Computed values

| Compound | Symmetry | Case | Method | Remark | Result | measured |
|---|---|---|---|---|---|---|
| Mg2HgZnO4 | P4mm | - | WC | doubtful: it includes the strain energy of another functional's geometry | ΔH_f -1.9 eV/atom | - |
| MnAuSi | Cm | - | PBE | - | lattice constant a 14.11 angstrom; b lattice parameter 6.062 angstrom; length of lattice vector c 7.406 angstrom; angle β between the conventional lattice vectors a and c 121.0 degrees | - |
| ordered MoS0.75Te1.25 | Pm, #6 | - | PBE0 | - | computed energy band gap 1.7 eV | - |
| zinc-blende Si0.5Ge0.5 | - | - | GW (G0W0 from PBE) | - | computed direct band gap 2.463 eV | - |
| TaTiRu2 | P4/mmm, #123 | under biaxial strain of +3% in the (100) plane | MACE-MPA-0 (machine-learned potential) | - | cell volume per atom 16 Å³ per atom | - |
| TaNb2N3 | P-3m1, #164 | under an applied pressure of 10 GPa | PBE | - | cell volume per atom 10 Å³ per atom | - |
| MnPtPd2Co4 | Pmmm | - | PBE | - | cell volume per atom 13 Å³ per atom | - |
| Sc3InGa2N6 | P3m1 | - | r2SCAN | without LO-TO splitting | top zone-centre optical mode 678 cm⁻¹ | - |
| Sn2OF5 | C2/m, #12 | - | LDA | - | ΔH_f -2.5 eV/atom | - |
| Fe3Co3Pd2Ni4 | Cm, #8 | [100] axis strained uniaxially by +1.2% | PBEsol | - | cell volume per atom 11 Å³ per atom | - |
| HfMn6Ge4Si2 | P6/mmm, #191 | - | PBE | - | net magnetic moment μ 0.0 Bohr magnetons per atom | - |
| MgCd2S2Se | P3m1 | - | PBEsol | - | C33 89.73 GPa; C44 14.31 GPa; Poisson's ratio (Voigt–Reuss–Hill average) 0.366; longitudinal sound velocity v_l (polycrystalline) 4.287 km/s; shear sound speed (polycrystalline) 1.969 km/s; Debye temperature from elastic constants 225.8 K | - |
| Al2MnNi | P4/mmm, #123 | under biaxial strain of -3% in the (100) plane | PBE | - | length of lattice vector c 6.226 angstrom; volumetric mass density 5.703 g/cc; mean NN distance 2.498 angstrom; min. Mn–1NN distance 2.564 angstrom; distance from manganese to the furthest atom in its first coordination sphere 2.884 angstrom; ε_⊥ (normal to the (100) plane) 2.967 % | - |
| ordered Zn0.5Hg0.5I2 | P-4m2, #115 | [100] axis strained uniaxially by -1.6% | PBE+D3(BJ) | - | length of lattice vector c 12.65 angstrom; volumetric mass density 5.713 g/cc; mean NN distance 2.730 angstrom; min. I–1NN distance 2.637 angstrom; distance from iodine to the furthest atom in its first coordination sphere 2.820 angstrom; average Poisson strain 0.448 % | - |
| TiMoSe2Te2 | P-6m2 | on the lattice of WMoSe2Te2 | PBE+D3(BJ) | - | mean NN distance 2.639 angstrom; Ti-site bond length averaged over the 6 nearest neighbours 2.731 angstrom | - |
| ordered Hf0.75Zr0.25Se1.75Te0.25 | - | atomically thin sheet, under an in-plane biaxial strain of +2.4% | PBE | - | EA 4.9 eV | - |
| B2PN | - | atomically thin sheet, under an in-plane biaxial strain of -1.5% | AM05 | - | EA 3.2 eV | - |
| Y3GaO6 | R3, #146 | - | MACE-MPA-0+D3(BJ) (machine-learned potential) | - | cell volume per atom 13 Å³ per atom | - |
| MnMoS3 | P21/m | on the lattice of TiMoS3 | HSE06 | - | computed energy band gap 0.0 eV | - |
| α-Mg3Sb2 | - | - | PET-OMat-S (machine-learned potential) | - | C44 13.94 GPa; Poisson's ratio (Voigt–Reuss–Hill average) 0.346; longitudinal sound velocity v_l (polycrystalline) 3.939 km/s; shear sound speed (polycrystalline) 1.913 km/s; Debye temperature from elastic constants 214.5 K | longitudinal speed of sound 3.79 km/s, transverse speed of sound 1.98 km/s, Debye temperature 241 K (single crystal, calorimetric, T^3 term of low-temperature heat capacity) |
| SiO2 | Pccn | +3% biaxial strain in the (100) plane, other dimensions held | rSCAN | - | computed energy band gap 6.0 eV | unstrained SiO2 (amorphous, fused silica): band gap 9.0 eV (298 K) |
| ordered Sn0.125Si0.375Ge0.5 | R3m, #160 | under biaxial strain of -1.5% in the (0001) plane | SevenNet-l3i5 (machine-learned potential) | - | cell volume per atom 23 Å³ per atom | - |
| Sn2FeH6 | Fm-3m | - | r2SCAN | doubtful: it includes the strain energy of another functional's geometry | ΔH_f 0.4 eV/atom | - |
| InAlPAs | P3m1 | - | PBE | - | cell volume per atom 25 Å³ per atom | - |